Calculated properties

B5N2As3 (Imm2, no. 44); HSE06; average volume per atom: 10 Å^3/atom
Ru2PtNi (Cmmm, no. 65), under biaxial strain of +1.6% in the (100) plane; HSE06; average volume per atom: 13 Å^3/atom
ZnSc2GeN4 (I-4, no. 82); r2SCAN; average volume per atom: 13 Å^3/atom
KTlSe2 (I4/mcm, no. 140); LDA; average volume per atom: 27 Å^3/atom
CuAgHgGeS4 (I-4, no. 82); r2SCAN; average volume per atom: 21 Å^3/atom
Ga4Ge2TeSe (I-4); LDA; average volume per atom: 24 Å^3/atom
Y6SbAs3Se2 (C2, no. 5); HSE06; average volume per atom: 25 Å^3/atom
La2AgSi3 (P-6m2, no. 187); r2SCAN; average volume per atom: 23 Å^3/atom
NbPt2 (I4/mmm); HSE06; average volume per atom: 16 Å^3/atom; vs measured: NbPt2 (Immm): volume = 15.60 Å³/atom (diffraction)
calomel (mercurous chloride); PET-OMAD-S+D3(BJ) (machine-learned potential); average volume per atom: 25 Å^3/atom; vs measured: volume = 27.35 Å³/atom (diffraction)
NiPTe (P3m1, no. 156); rVV10; average volume per atom: 19 Å^3/atom
VPt2S3Se3 (P3m1, no. 156); r2SCAN+rVV10; average volume per atom: 20 Å^3/atom
Cu3Al3SeS5 (P31m, no. 157); PET-OMat-S (machine-learned potential); average volume per atom: 19 Å^3/atom
CuNiSi4 (R-3m, no. 166); optPBE-vdW; average volume per atom: 15 Å^3/atom
Zn2Cd2STe3 (C2); PET-MAD-S 1.6 (machine-learned potential); average volume per atom: 29 Å^3/atom
Ti4IrZn (P4/mmm, no. 123); HSE06; average volume per atom: 16 Å^3/atom
Fr2SnCl4 (I4/mmm); BLYP+SOC; average volume per atom: 43 Å^3/atom
LiMgLaPd2 (F222, no. 22); HSE03; average volume per atom: 21 Å^3/atom
GaBP2 (R3m); LDA; average volume per atom: 16 Å^3/atom
Pb3CdSnS5 (R3m, no. 160), uniaxially strained by +0.5% along [0001]; HSE06; average volume per atom: 25 Å^3/atom
B2AsN (P-4m2); GFN1-xTB (tight binding); average volume per atom: 10 Å^3/atom
WRu2Cu (Fm-3m, no. 225); r2SCAN-L; average volume per atom: 14 Å^3/atom
ordered Cs0.5Na0.5MgAs (P4mm, no. 99); PET-MAD-S 1.6 (machine-learned potential); average volume per atom: 29 Å^3/atom
β-tungsten trioxide (Pbcn, no. 60), under an applied pressure of 6 GPa; r2SCAN; average volume per atom: 12 Å^3/atom; vs measured: WO3 (P21/c) at ambient pressure: volume = 13.24 Å³/atom (diffraction)